{"compound": "Ga2AlP2Sb", "space_group": "Imm2", "method": "MACE-MPA-0 (machine-learned potential)", "wavenumber of the lowest-lying optical phonon at the Brillouin zone centre (negative if imaginary) [cm-1]": 79.76}
{"compound": "C1 N3 V2 W2", "space_group": "Cmmm, No. 65", "method": "r²SCAN", "volume [Å³/atom]": 9.6}
{"compound": "chalcopyrite magnesium silicon phosphide", "system": "+2% uniaxial strain along [110], other dimensions held", "experimental value": "unstrained MgSiP2 (chalcopyrite, I-42d): band gap = 2.34 eV (UV-vis-NIR transmittance)", "method": "DD-r²SCANH", "computed band gap Eg [eV]": 2.22}
{"compound": "Al4 As1 B2 P5", "space_group": "P3m1, No. 156", "method": "PBEsol", "wavenumber of the lowest-lying optical phonon at the Brillouin zone centre (negative if imaginary) [cm-1]": 55.38}
{"compound": "Al3 Ga1 Ta4 Zr4", "space_group": "Amm2, No. 38", "method": "SOGGA11", "computed band gap Eg [eV]": 0.00}
{"compound": "Mg4 Se3 Te1", "space_group": "Cm, No. 8", "method": "LAK", "remark": "doubtful: it includes the strain energy of another functional's geometry", "formation energy [eV/atom]": -1.29}
{"compound": "Hf2ZrNbN4", "space_group": "Pmmm", "method": "r²SCAN+D3(BJ)", "N(E) within ~0.2 eV of EF [states/eV per atom]": 0.326}
{"compound": "CaLa2Te3", "space_group": "P-3m1", "method": "PBEsol", "computed band gap Eg [eV]": 0.00}
{"compound": "Al2BP2As", "space_group": "P3m1", "method": "LDA", "formation energy [eV/atom]": -0.29}
{"compound": "Cu2 In1 Sn3", "space_group": "P-6m2, No. 187", "system": "on the lattice of Ag3Cu2In", "method": "PBEsol", "ρλ product along [001] [10⁻¹⁶ Ω m²]": 10.40}
{"compound": "ScTi2InN", "space_group": "P4/mmm", "method": "r²SCAN", "volume [Å³/atom]": 15.7}
{"compound": "Ca1 Hf1 O5 Si1", "space_group": "C2/c, No. 15", "method": "SevenNet-0+D3(BJ) (machine-learned potential)", "volume [Å³/atom]": 12.7}
{"compound": "C1 Sn1 Y1 Zr1", "space_group": "P6_3mc, No. 186", "method": "rVV10", "volume [Å³/atom]": 20.4}
{"compound": "ScAlRh2", "space_group": "Immm", "method": "BLYP", "computed band gap Eg [eV]": 0.00}
{"compound": "Ca1 O6 Se1 Sn1", "space_group": "P312, No. 149", "method": "PBEsol+D3(BJ)", "formation energy [eV/atom]": -1.56}
{"compound": "cesium niobate (CsNbO3)", "space_group": "P4mm, No. 99", "method": "HSE06", "computed band gap Eg [eV]": 3.07}